Calculated properties

[PBEsol] antifluorite Mg2Sn (Fm-3m): lattice constant a = 6.746 Å, density = 3.620 g/cm³, mean distance to the nearest neighbour = 2.921 Å, shortest distance from Sn to its first shell of neighbours = 2.921 Å, longest distance from Sn to its first shell of neighbours = 2.921 Å; vs expt.: a = 6.777 Å (fluorite type (C1)), density = 3.6 g/cm³ (cubic, 298 K)
[PBEsol] half-Heusler HfNiSn (F-43m, No. 216), at a pressure of 8 GPa: lattice constant a = 5.933 Å, density = 11.32 g/cm³, mean distance to the nearest neighbour = 2.569 Å, shortest distance from Hf to its first shell of neighbours = 2.569 Å, longest distance from Hf to its first shell of neighbours = 2.569 Å, change in volume = -4.947 %; vs expt.: HfNiSn (AgAsMg type, F-43m) at ambient pressure: density = 10.5 g/cm³ (powder, X-ray density); HfNiSn (half-Heusler, F-43m) at ambient pressure: a = 6.08 Å (synchrotron powder XRD)